barium chloride BaCl2 [Pnma, #62], cell parameters taken from BaBr2 | DFT (PBEsol) | mean distance to the nearest neighbour 3.131 Å | mean distance from the Cl site to its first shell of neighbours 3.551 Å
HgSe3Te3Zn5 [P3m1, #156] | Stillinger-Weber (force field) | elastic constant C44 22.49 GPa | Poisson's ratio (Hill average) 0.330 | longitudinal speed of sound in a polycrystal 4.131 km/s | transverse speed of sound in a polycrystal 2.081 km/s | elastic Debye temperature 233.9 K
ordered In0.25Ga0.25Al0.5P [R3m, #160], -3% (0001) biaxial strain, out-of-plane dimension fixed | GFN1-xTB (tight binding) | lowest optical phonon at the zone centre (negative if imaginary) 36.57 cm⁻¹
Mn-Co-Ni compound MnCoNi6 [P4/mmm, #123], -3% axial strain along [110] at fixed cross-section | PET-OMat-S (machine-learned potential) | energy relative to the unstrained cell 11.23 meV/atom | uniaxial stress, positive in tension -11.48 GPa
ZnO [F-43m] | DFT (PBE) (remark: doubtful) | static permittivity 11.7 [lab value: ZnO (P63mc): static permittivity = 8.33]
strontium hafnium tin oxide Sr2HfSnO6 [P4/mmm, #123], at p = 1.5 GPa | DFT (PBE) | lattice constant a 4.121 Å | lattice constant c 8.185 Å | density 6.790 g/cm³ | mean distance to the nearest neighbour 2.219 Å | shortest distance from Hf to its first shell of neighbours 2.054 Å | longest distance from Hf to its first shell of neighbours 2.061 Å
Ge2SSe [Pmm2] | DFT (PBE) | energy of formation -0.21 eV per atom
CdGe2O7Sn [C2, #5] | vdW-DF-C09 | volume 13.1 Å³ per atom
ordered In0.5Ga0.5AlO3 [Pm, #6] | DFT (PBEsol) | energy of formation -2.37 eV per atom
HgTe [P3221] | DFT (PBE) | mean electron mass 0.51 electron masses [lab value: HgTe (cubic, F-43m): electron mass = 0.03 m_e]
fluorite O2Pr [Fm-3m, #225], at p = 4 GPa | r2SCAN meta-GGA | volume 12.9 Å³ per atom [lab value: O2Pr (Fm-3m) at ambient pressure: volume = 13.08 Å³/atom (diffraction)]
Cu2GePAs [P4mm], on the lattice of Cu2PbPAs | DFT (PBE) | theoretical band gap 0.00 eV
CHfMo2N2 [P3m1, #156] | DFT (PBEsol) | volume 10.5 Å³ per atom
CsRbMg2I6 [P-6m2] | DFT-LDA | hole mass (harmonic mean over directions) 0.757 m_e
ordered Cs0.5Rb0.5H [R-3m, #166] | PET-MAD-S 1.6 (machine-learned potential) (remark: without LO-TO splitting) | top optical phonon 717 cm⁻¹
gallium nitride GaN, biaxially strained by +0.75% in the (0001) plane | GFN1-xTB (tight binding) (remark: without LO-TO splitting) | top optical phonon 458 cm⁻¹ [lab value: unstrained GaN (P63mc): highest zone-centre phonon = 692 cm⁻¹ (300 K, inelastic x-ray scattering)]
scandium yttrium lutetium oxide ScYLu2O6 [R32, #155], at p = 4.5 GPa | DFT (PBEsol) | lattice constant a 5.649 Å | lattice constant c 13.91 Å | density 7.512 g/cm³ | mean distance to the nearest neighbour 2.065 Å | mean distance from the Lu site to its 6 nearest neighbours 2.146 Å
TiGe3O8 [C2/m] | DFT (PBE) | lattice constant a 9.041 Å | lattice constant b 5.871 Å | lattice constant c 4.524 Å | density 5.447 g/cm³ | mean distance to the nearest neighbour 1.912 Å | β of the conventional cell 90.19 °
lanthanum iron gallium oxide La2FeGaO6 [R-3, #148], cell parameters taken from La2FeAlO6 | LDA+U | net moment 0.50 μB per atom
Fe8Co7Ni [P4/mmm], +1% biaxial strain in the (001) plane, other dimensions held | DFT (PBE) | density of states within about 0.4 eV of the Fermi level 0.798 states/eV per atom | spin polarisation near the Fermi level -60.74 % | largest spin moment on one atom 2.845 μB | energy relative to the unstrained cell 2.535 meV/atom | mean in-plane stress, positive in tension 3.901 GPa
TiWSi4 [Cmmm] | DFT (PBE) | density of states within about 0.2 eV of the Fermi level 0.371 states/eV per atom
delafossite AgAlO2 [R-3m, #166] | DFT-LDA | density 6.507 g/cm³ | mean distance to the nearest neighbour 1.944 Å | lattice constant a 2.855 Å | lattice constant c 18.10 Å | mean distance from the Ag site to its 2 nearest neighbours 2.065 Å [lab value: a = 2.89, c = 18.27 Å (3-layer polytype, powder)]
sodium tantalum oxide NaTaO3 [R3c, #161] | DFT (PBEsol) | shear modulus (Hill average) 67.86 GPa | Young's modulus (Hill average) 174.7 GPa | elastic constant C11 258.6 GPa | elastic constant C12 69.32 GPa | elastic constant C13 84.45 GPa
cobalt platinum nickel silicide CoPt3Ni2Si3 [P3m1, #156] | r2SCAN meta-GGA | energy of formation -0.33 eV per atom
AlB12C2 [R-3m, #166] | r2SCAN meta-GGA (remark: doubtful: it includes the strain energy of another functional's geometry) | energy of formation -0.06 eV per atom
tetragonal BaTiO3 [P4mm], -3% uniaxial strain along [001], other dimensions held | vdW-DF-C09 (remark: doubtful) | energy relative to the unstrained cell 7.495 meV/atom | uniaxial stress, positive in tension -7.393 GPa
ordered CoGe0.5Si0.5 [P2_1, #4], biaxially strained by -2.4% in the (100) plane | PET-OMAD-S (machine-learned potential) | volume 10.9 Å³ per atom
cubic perovskite AgMgF3 [Pm-3m] | DFT-LDA | shear modulus (Hill average) 50.08 GPa | Young's modulus (Hill average) 131.3 GPa | elastic constant C11 210.2 GPa | elastic constant C12 68.27 GPa | elastic constant C44 39.53 GPa
BaO3P [P2_1/c, #14], uniaxially strained by +1.5% along [100] | HSE06@PBE | theoretical smallest direct gap 6.595 eV
L12 Ag3In | DFT (PBE) | volume 19.0 Å³ per atom [lab value: volume = 17.79 Å³/atom (diffraction)]
NbP [I41md], at 6 GPa | DFT (PBEsol) | volume 15.1 Å³ per atom
Li-Ag compound LiAg2 [P-3m1, #164] | PBE+D3(BJ) | energy of formation -0.13 eV per atom